DFT results

Compound & System & Theory & Volume per atom [Å³ per atom] & measured \\
\hline
CaCu5-type YCu$_{5}$ & biaxially strained by -1% in the (0001) plane & LDA & 13.7 & unstrained YCu5 (P6/mmm): volume = 14.81 Å³/atom (diffraction) \\